How well do first-principles methods describe NiCu2Zn (P4/mmm)?

Volume: calculated: WC 11.42 Å³/atom; LDA 10.97 Å³/atom; PBEsol 11.44 Å³/atom; SevenNet-l3i5 (machine-learned potential) 11.92 Å³/atom; AM05 11.41 Å³/atom; MS2 11.36 Å³/atom; PBE 12.02 Å³/atom; vdW-DF-C09 11.4 Å³/atom; MACE-MPA-0 (machine-learned potential) 12.08 Å³/atom; r²SCAN 11.5 Å³/atom; PET-OMAD-S (machine-learned potential) 11.4 Å³/atom; PET-OMat-S (machine-learned potential) 11.92 Å³/atom; revPBE 12.19 Å³/atom; CHGNet 0.3.0 (machine-learned potential) 11.96 Å³/atom | expt.: 12.01 Å³/atom (diffraction)
Lattice constant c: calculated: r²SCAN 3.662 Å; PBEsol 3.646 Å; LDA 3.597 Å; PBE 3.706 Å | expt.: 3.635 Å (diffraction)
Lattice constant a: calculated: r²SCAN 3.545 Å; PBEsol 3.541 Å; LDA 3.493 Å; PBE 3.601 Å | expt.: 3.635 Å